Simulation summary

compound, space group, method, volume per atom [A^3/atom], measured
W, Pm-3n, AM05, 15.9, volume = 16.42 Å³/atom (diffraction)
Cd₂MgSTe₂, I4̄m2, LDA, 29.8, -
Ni2AuZn3, P4/mmm, HSE06, 13.2, -
Ca₂Pd₃Sn₂, R3m, LDA, 20.1, -